Calculated properties

compound; symmetry; system; functional; remark; result; observed
(001)-oriented orthorhombic TiO2 surface; Pnma, #62; 18.0 Å thick film; PBE; -; ionization energy 6.61 eV; TiO2 (P42/mnm): ionisation energy 7.36 eV (single crystal, (001) face, photoelectron spectroscopy)
(100)-oriented monoclinic FePtGeSi surface; P21, #4; 14.2 Å thick film; PBE; doubtful; "mean distance to the nearest neighbour 2.342 Å; distance between the film's outermost nuclei 13.10 Å; shortest distance between two atoms 2.297 Å"; -
monoclinic TaNbV2O10; Pm, #6; -; PBEsol; doubtful: it relaxed to a cell whose proportions differ from the given one's by over 8%; formation energy -2.49 eV/atom; -
wurtzite ZnS; -; gold-on-zinc substitution (Au_{Zn}), 12.5% Au doping; PBEsol; -; "theoretical widest gap near the Fermi level 1.436 eV; theoretical gap between filled and empty levels 0.000 eV"; undoped ZnS (2H, P63mc): band gap 3.91 eV (2 K, gap at Gamma)